Formula  Symmetry  Functional  Result  experiment
Ag<sub>2</sub>GeS<sub>3</sub>  #9  r²SCAN shifted to the HSE06 gap  zero-frequency electronic refractive index 2.62; electronic contribution to the dielectric constant 6.87; real part of the complex refractive index at 589 nm 2.95; optical anisotropy Δn in the long-wavelength limit 0.066; birefringence at 589 nm 0.208; direct optical absorption onset E<sub>onset</sub> at 1 μm⁻¹ 1.66 eV  -
CrVO<sub>3</sub>  #1  r²SCAN+U shifted to the HSE06 gap  zero-frequency electronic refractive index 2.34; electronic contribution to the dielectric constant 5.48; real part of the complex refractive index at 589 nm 2.49; optical anisotropy Δn in the long-wavelength limit 0.056; birefringence at 589 nm 0.108; direct optical absorption onset E<sub>onset</sub> at 1 μm⁻¹ 2.53 eV  -
Tl<sub>3</sub>TmSc<sub>2</sub>Se<sub>6</sub>  #12  r²SCAN+rVV10 shifted to the HSE06 gap  zero-frequency electronic refractive index 2.87; electronic contribution to the dielectric constant 8.25; real part of the complex refractive index at 589 nm 3.23; optical anisotropy Δn in the long-wavelength limit 0.145; birefringence at 589 nm 0.241; direct optical absorption onset E<sub>onset</sub> at 1 μm⁻¹ 2.36 eV  -
KBi3O4I2  Amm2  r²SCAN shifted to the HSE06 gap + SOC  zero-frequency electronic refractive index 2.41; electronic contribution to the dielectric constant 5.82; real part of the complex refractive index at 589 nm 2.67; optical anisotropy Δn in the long-wavelength limit 0.207; birefringence at 589 nm 0.341; direct optical absorption onset E<sub>onset</sub> at 1 μm⁻¹ 2.27 eV  -
Tl<sub>2</sub>PaU<sub>2</sub>S<sub>6</sub>  #12  r²SCAN+rVV10 shifted to the HSE06 gap  zero-frequency electronic refractive index 3.18; electronic contribution to the dielectric constant 10.1; real part of the complex refractive index at 589 nm 2.17; optical anisotropy Δn in the long-wavelength limit 0.965; birefringence at 589 nm 0.858; direct optical absorption onset E<sub>onset</sub> at 1 μm⁻¹ 1.11 eV  -
Ni<sub>6</sub>OF<sub>11</sub>  #1  r²SCAN+U shifted to the HSE06 gap  zero-frequency electronic refractive index 1.62; electronic contribution to the dielectric constant 2.61; real part of the complex refractive index at 589 nm 1.65; optical anisotropy Δn in the long-wavelength limit 0.089; birefringence at 589 nm 0.119; Abbe number V<sub>d</sub> 21  -
KBa2LaF8  I-4m2  r²SCAN shifted to the HSE06 gap  zero-frequency electronic refractive index 1.49; electronic contribution to the dielectric constant 2.23; real part of the complex refractive index at 589 nm 1.50; optical anisotropy Δn in the long-wavelength limit 0.001; birefringence at 589 nm 0.001; Abbe number V<sub>d</sub> 91  -
K<sub>2</sub>PdSe<sub>2</sub>  #71  r²SCAN+rVV10 shifted to the HSE06 gap  zero-frequency electronic refractive index 2.42; electronic contribution to the dielectric constant 5.88; real part of the complex refractive index at 589 nm 2.76; optical anisotropy Δn in the long-wavelength limit 0.792; birefringence at 589 nm 1.232; direct optical absorption onset E<sub>onset</sub> at 1 μm⁻¹ 2.43 eV  -
AcBiV<sub>2</sub>O<sub>8</sub>  #119  r²SCAN shifted to the HSE06 gap + SOC  zero-frequency electronic refractive index 2.13; electronic contribution to the dielectric constant 4.55; real part of the complex refractive index at 589 nm 2.20; optical anisotropy Δn in the long-wavelength limit 0.208; birefringence at 589 nm 0.233; Abbe number V<sub>d</sub> 21  -
SrLaPS  #160  r²SCAN+rVV10 shifted to the HSE06 gap  zero-frequency electronic refractive index 2.68; electronic contribution to the dielectric constant 7.20; real part of the complex refractive index at 589 nm 3.26; optical anisotropy Δn in the long-wavelength limit 0.108; birefringence at 589 nm 0.055; direct optical absorption onset E<sub>onset</sub> at 1 μm⁻¹ 1.76 eV  -
lithium iodide  #186  r²SCAN+rVV10 shifted to the HSE06 gap  zero-frequency electronic refractive index 1.81; electronic contribution to the dielectric constant 3.26; real part of the complex refractive index at 589 nm 1.85; optical anisotropy Δn in the long-wavelength limit 0.006; birefringence at 589 nm 0.007; Abbe number V<sub>d</sub> 28  LiI (Fm-3m): refractive index = 1.96 (at 470 nm, Eu-activated), electronic permittivity = 3.8 (tabulated)
C2H5IN6PbS  P21/c  r²SCAN+rVV10 shifted to the HSE06 gap  zero-frequency electronic refractive index 2.03; electronic contribution to the dielectric constant 4.12; real part of the complex refractive index at 589 nm 2.11; optical anisotropy Δn in the long-wavelength limit 0.076; birefringence at 589 nm 0.104; Abbe number V<sub>d</sub> 17  -
NaLiCdBr4  Imma  r²SCAN+rVV10 shifted to the HSE06 gap  zero-frequency electronic refractive index 1.82; electronic contribution to the dielectric constant 3.31; real part of the complex refractive index at 589 nm 1.86; optical anisotropy Δn in the long-wavelength limit 0.024; birefringence at 589 nm 0.027; Abbe number V<sub>d</sub> 29  -
Rb<sub>2</sub>VCl<sub>5</sub>F  #107  r²SCAN+U+rVV10 shifted to the HSE06 gap  zero-frequency electronic refractive index 1.81; electronic contribution to the dielectric constant 3.27; real part of the complex refractive index at 589 nm 1.88; optical anisotropy Δn in the long-wavelength limit 0.018; birefringence at 589 nm 0.043; direct optical absorption onset E<sub>onset</sub> at 1 μm⁻¹ 2.99 eV  -
PbV<sub>2</sub>Cl<sub>6</sub>  #162  r²SCAN+U+rVV10 shifted to the HSE06 gap  zero-frequency electronic refractive index 1.96; electronic contribution to the dielectric constant 3.85; real part of the complex refractive index at 589 nm 2.02; optical anisotropy Δn in the long-wavelength limit 0.006; birefringence at 589 nm 0.010; Abbe number V<sub>d</sub> 20  -
Tl2Pb2Se3  C2/m  r²SCAN shifted to the HSE06 gap + SOC  zero-frequency electronic refractive index 3.97; electronic contribution to the dielectric constant 15.8; real part of the complex refractive index at 589 nm 4.72; optical anisotropy Δn in the long-wavelength limit 0.381; birefringence at 589 nm 0.286; direct optical absorption onset E<sub>onset</sub> at 1 μm⁻¹ 1.05 eV  -
lutetium tungstate  #15  r²SCAN shifted to the HSE06 gap  zero-frequency electronic refractive index 2.06; electronic contribution to the dielectric constant 4.26; real part of the complex refractive index at 589 nm 2.11; optical anisotropy Δn in the long-wavelength limit 0.072; birefringence at 589 nm 0.077; Abbe number V<sub>d</sub> 34  -
KLiReBr<sub>6</sub>  #163  r²SCAN+rVV10 shifted to the HSE06 gap  zero-frequency electronic refractive index 1.93; electronic contribution to the dielectric constant 3.72; real part of the complex refractive index at 589 nm 2.01; optical anisotropy Δn in the long-wavelength limit 0.025; birefringence at 589 nm 0.040; Abbe number V<sub>d</sub> 13  -
C18H24N6NiS4  C2  r²SCAN+rVV10 shifted to the HSE06 gap  zero-frequency electronic refractive index 1.91; electronic contribution to the dielectric constant 3.64; real part of the complex refractive index at 589 nm 2.01; optical anisotropy Δn in the long-wavelength limit 0.354; birefringence at 589 nm 0.469; Abbe number V<sub>d</sub> 9.8  -
MgCd<sub>3</sub>(SeO<sub>3</sub>)<sub>4</sub>  #2  r²SCAN shifted to the HSE06 gap  zero-frequency electronic refractive index 1.84; electronic contribution to the dielectric constant 3.39; real part of the complex refractive index at 589 nm 1.87; optical anisotropy Δn in the long-wavelength limit 0.061; birefringence at 589 nm 0.065; Abbe number V<sub>d</sub> 37  -
CsK<sub>3</sub>Na<sub>2</sub>Sb<sub>2</sub>  #156  r²SCAN+rVV10 shifted to the HSE06 gap  zero-frequency electronic refractive index 2.56; electronic contribution to the dielectric constant 6.53; real part of the complex refractive index at 589 nm 3.50; optical anisotropy Δn in the long-wavelength limit 0.055; birefringence at 589 nm 0.335; direct optical absorption onset E<sub>onset</sub> at 1 μm⁻¹ 1.17 eV  -
LiBaLaTe<sub>3</sub>  #63  r²SCAN+rVV10 shifted to the HSE06 gap  zero-frequency electronic refractive index 2.60; electronic contribution to the dielectric constant 6.74; real part of the complex refractive index at 589 nm 2.93; optical anisotropy Δn in the long-wavelength limit 0.079; birefringence at 589 nm 0.156; direct optical absorption onset E<sub>onset</sub> at 1 μm⁻¹ 2.33 eV  -
NaTlReF6  P-31c  r²SCAN shifted to the HSE06 gap  zero-frequency electronic refractive index 1.54; electronic contribution to the dielectric constant 2.37; real part of the complex refractive index at 589 nm 1.56; optical anisotropy Δn in the long-wavelength limit 0.001; birefringence at 589 nm 0.001; Abbe number V<sub>d</sub> 46  -
γ-NH<sub>4</sub>I  -  r²SCAN+rVV10 shifted to the HSE06 gap  zero-frequency electronic refractive index 1.84; electronic contribution to the dielectric constant 3.40; real part of the complex refractive index at 589 nm 1.89; optical anisotropy Δn in the long-wavelength limit 0.015; birefringence at 589 nm 0.016; Abbe number V<sub>d</sub> 28  NH4I (Fm-3m): refractive index = 1.703 (single crystal, at 589 nm, 298 K)
BaMnAlF<sub>7</sub>  #15  r²SCAN+U shifted to the HSE06 gap  zero-frequency electronic refractive index 1.49; electronic contribution to the dielectric constant 2.23; real part of the complex refractive index at 589 nm 1.50; optical anisotropy Δn in the long-wavelength limit 0.004; birefringence at 589 nm 0.004; Abbe number V<sub>d</sub> 97  -
Li<sub>3</sub>Mg<sub>2</sub>NpO<sub>6</sub>  #12  r²SCAN shifted to the HSE06 gap  zero-frequency electronic refractive index 1.85; electronic contribution to the dielectric constant 3.42; real part of the complex refractive index at 589 nm 1.88; optical anisotropy Δn in the long-wavelength limit 0.102; birefringence at 589 nm 0.107; Abbe number V<sub>d</sub> 38  -
BiMo2O7(O3)  P21/m  r²SCAN+rVV10 shifted to the HSE06 gap  zero-frequency electronic refractive index 2.11; electronic contribution to the dielectric constant 4.44; real part of the complex refractive index at 589 nm 2.18; optical anisotropy Δn in the long-wavelength limit 0.171; birefringence at 589 nm 0.205; Abbe number V<sub>d</sub> 22  -
Sr<sub>8</sub>AsP<sub>3</sub>Br<sub>4</sub>  #166  r²SCAN+rVV10 shifted to the HSE06 gap  zero-frequency electronic refractive index 2.27; electronic contribution to the dielectric constant 5.16; real part of the complex refractive index at 589 nm 2.56; optical anisotropy Δn in the long-wavelength limit 0.020; birefringence at 589 nm 0.118; direct optical absorption onset E<sub>onset</sub> at 1 μm⁻¹ 2.30 eV  -
C<sub>13</sub>H<sub>10</sub>AgF<sub>3</sub>N<sub>4</sub>O<sub>3</sub>S  #2  r²SCAN+rVV10 shifted to the HSE06 gap  zero-frequency electronic refractive index 1.82; electronic contribution to the dielectric constant 3.31; real part of the complex refractive index at 589 nm 1.91; optical anisotropy Δn in the long-wavelength limit 0.569; birefringence at 589 nm 0.722; direct optical absorption onset E<sub>onset</sub> at 1 μm⁻¹ 2.85 eV  -
C<sub>7</sub>H<sub>6</sub>O<sub>3</sub>S  #14  r²SCAN+rVV10 shifted to the HSE06 gap  zero-frequency electronic refractive index 1.86; electronic contribution to the dielectric constant 3.48; real part of the complex refractive index at 589 nm 1.95; optical anisotropy Δn in the long-wavelength limit 0.408; birefringence at 589 nm 0.482; Abbe number V<sub>d</sub> 11  -
ReI3  P21/m  r²SCAN+rVV10 shifted to the HSE06 gap  zero-frequency electronic refractive index 2.88; electronic contribution to the dielectric constant 8.28; real part of the complex refractive index at 589 nm 3.07; optical anisotropy Δn in the long-wavelength limit 0.201; birefringence at 589 nm 0.581; direct optical absorption onset E<sub>onset</sub> at 1 μm⁻¹ 1.41 eV  -
Li2PaO3  Cmmm  r²SCAN shifted to the HSE06 gap  zero-frequency electronic refractive index 1.95; electronic contribution to the dielectric constant 3.81; real part of the complex refractive index at 589 nm 2.12; optical anisotropy Δn in the long-wavelength limit 0.104; birefringence at 589 nm 0.076; direct optical absorption onset E<sub>onset</sub> at 1 μm⁻¹ 1.91 eV  -